Q: What does r²SCAN give for SbO(AsO4) (C2/c)?
A: The calculated band gap is 2.87 eV.

Q: What does HSE give for InSeTeTl (Ima2)?
A: The calculated band gap is 1.01 eV.

Task: estimate the HSE result for CsF3Nb (Pm-3m).
Answer: calculated band gap 2.65 eV

Q: What does HSE give for F4LiMo (Cmmm)?
A: The calculated band gap is 3.75 eV.

Q: What does r²SCAN+U give for CsBaNiO3 (P21/m)?
A: The calculated band gap is 1.74 eV.

Q: What does r²SCAN give for MnSb5Zr3 (P63/mcm)?
A: The calculated band gap is 0.00 eV.

Q: What does HSE give for As4Au7Cs5 (P-3m1)?
A: The calculated band gap is 1.71 eV.

Q: What does r²SCAN give for Au3CsSb2 (R-3m)?
A: The calculated band gap is 1.14 eV.

Task: estimate the HSE06 with spin-orbit coupling result for Ba2O6PoTi (R3m).
Answer: calculated band gap 3.03 eV

Q: What does HSE give for CsO8W2Y (P4/nnc)?
A: The calculated band gap is 5.95 eV.

Q: What does HSE06+D3 give for PdPtBr4 (C2/c)?
A: The calculated band gap is 1.72 eV.

Task: estimate the GGA-PBE result for SrNi12B6 (R-3m).
Answer: calculated band gap 0.00 eV

Q: What does HSE give for AgCl6CuK2 (P21/c)?
A: The calculated band gap is 0.00 eV.

Task: estimate the HSE result for AlLiO8S2 (C2).
Answer: calculated band gap 7.76 eV

Q: What does r²SCAN0 give for Cl6LaLu (P312)?
A: The calculated band gap is 7.50 eV.

Q: What does HSE give for Sr2Te4Th (I-42d)?
A: The calculated band gap is 1.94 eV.

Q: What does HSE give for FO2Pa (Cmcm)?
A: The calculated band gap is 4.69 eV.

Task: estimate the DD-r²SCANH with spin-orbit coupling result for anti-Ruddlesden-Popper Ba4OSb2 (I4/mmm).
Answer: calculated band gap 1.25 eV

Task: estimate the HSE result for AgBCs2Se4 (P-1).
Answer: calculated band gap 2.51 eV

Task: estimate the HSE result for Li2HfTeO6 (R3).
Answer: calculated band gap 5.24 eV
As measured, Li2HfTeO6 (R3) has a band gap of 3.98 eV (powder).

Q: What does r²SCAN+rVV10 give for RbCo2Sb2 (I4/mmm)?
A: The calculated band gap is 0.00 eV.

Q: What does HSE give for Sb2S3 (C2)?
A: The calculated band gap is 1.53 eV.
In the lab, Sb2S3 (Pnma) shows a band gap of 1.63 eV (300 K, direct).

Task: estimate the HSE result for Bi11Sb (Pm).
Answer: calculated band gap 0.00 eV

Q: What does G0W0 with spin-orbit coupling give for Bi2F4S (R-3m)?
A: The calculated band gap is 2.86 eV.

Q: What does HSE give for Ag2Cs2MgP2 (C2/m)?
A: The calculated band gap is 2.31 eV.

Task: estimate the HSE result for AuRb2Sn (P-4m2).
Answer: calculated band gap 1.17 eV

Q: What does HSE give for paraelectric ISSb?
A: The calculated band gap is 2.26 eV.
When it is measured, the band gap is 1.88 eV.

Task: estimate the r²SCAN result for Eu2C6HS (P3m1).
Answer: calculated band gap 0.00 eV

Task: estimate the r²SCAN result for AsLiO6Rh2 (C2/m).
Answer: calculated band gap 2.10 eV

Task: estimate the r²SCAN+rVV10 result for Gd(OH)3·H2O (P21).
Answer: calculated band gap 4.97 eV

Q: What does r²SCAN+rVV10 give for CaS2Sr (P63mc)?
A: The calculated band gap is 2.79 eV.

Q: What does r²SCAN+rVV10 give for BiCsS4Si (P21/c)?
A: The calculated band gap is 2.69 eV.